compound; symmetry; case; method; remark; volume [Å³/atom]; measured
Cu2MnIn; Fm-3m; -; vdW-DF2; -; 16; volume 15.02 Å³/atom (diffraction)
cubic Rb2TeBr6; -; -; PBE0; -; 37; -
zinc blende BeSe; F-43m; -; revPBE; -; 18; -
Ge-I; -; based on the r2SCAN crystal structure; AFQMC; in a supercell of 8 atoms, carried to the infinite crystal by the RPA; 22; volume 22.64 Å³/atom (298 K, diffraction)